Computed values

FLaMgSn (P4/nmm); r2SCAN; atomic volume: 22.5 A^3/atom
Y2Ir3Si (P63/mmc); PBEsol; ρ$_{calc}$: 12.75 g/cm³; electronic DOS g(E$_F$): 0.57 per eV per atom
NV⁻ + Si(side) in a diamond host with lattice strain (+0.8%, +0.8%, 0%) and isotopic fractions ¹³C = 0.7% and ²⁹Si = 10%; PBE (216 sites) and PyCCE; number of nuclear quantum memories per colour centre: 0.322; spin dephasing time T$_2$*: 2.59 µs; spin-echo decoherence time T2: 1.41 ms
B$_2$Ba$_2$O$_6$Zn (R$\bar{3}$m); r2SCAN; atomic volume: 12.5 A^3/atom [observed: B2Ba2O6Zn (Pca21): volume 15.12 Å³/atom (diffraction)]
Ge: germanium with 1 As added and 2 Ge removed, in charge state +1, structure f62da9; PBEsol; relative energy (starting structure = 0): -0.39 eV
O$_{11}$U$_2$V$_2$ (C2/m); HSE06; calculated bandgap energy: 2.18 eV
(331) Li$_2$PtSn surface (F$\bar{4}$3m); PBE; surface energy: 0.81 J/m^2
Au$_3$BaGeSc$_4$ (P4/nmm); r2SCAN; net magnetic moment μ: 0.00 μ_B/atom